Compound & Space group & Functional & Remark & Formation energy [eV per atom] & experimental value \\
\hline
CuSbBr4 & P2/m & DFT-r2SCAN & doubtful: it includes the strain energy of another functional's geometry & -0.60 & - \\
α-trimagnesium dibismuthide & - & WC & - & -0.26 & formation enthalpy -36.5 kcal/mol \\
tetragonal InGa₂PAs₂ & I-4m2 & DFT-PBE & doubtful: it includes the strain energy of another functional's geometry & -0.29 & - \\
trigonal SrNbAsO₆ & P312 & SCAN & - & -2.47 & - \\
triclinic KNa₇B₄O₁₀ & P1 & PBE+D3 & doubtful: it includes the strain energy of another functional's geometry & -2.14 & - \\
monoclinic PtNiGeSi & Pm & DFT-PBE & - & -0.48 & - \\
γ′-Cu₃Al & - & DFT-PBEsol & - & -0.20 & Cu3Al (phase not stated): formation enthalpy -16.8 kcal/mol, or -0.182 eV/atom (298 K) \\
rhombohedral BiRuO₃ & R3m & DFT-PBE & - & -0.84 & - \\
trigonal Li₂Ag₄O₃ & P-3m1 & PBE+D3(BJ) & - & -0.48 & - \\
monoclinic In₂Al₅P₂Sb₅ & Cm & PBE+D3 & doubtful: it includes the strain energy of another functional's geometry & -0.22 & - \\
monoclinic Hf₂VS₃Te₃ & Cm & rev-vdW-DF2 & doubtful & -1.03 & - \\
orthorhombic Fe₇Co & Cmmm & DFT-PBE & - & -0.01 & - \\
orthorhombic Sn₂TiSiO₈ & Cmm2 & DFT-PBEsol & - & -2.31 & - \\
trigonal HfCrN₂ & P-3m1 & DFT-PBEsol & - & -1.02 & - \\
trigonal BaInAs & P3m1 & SevenNet-0+D3(BJ) (machine-learned potential) & - & -0.73 & - \\
LaZn2 & Imma & SCAN & doubtful: it includes the strain energy of another functional's geometry & -0.43 & formation enthalpy -101.1 kJ/mol, or -0.3493 eV/atom (powder, 298 K, solution calorimetry in liquid tin) \\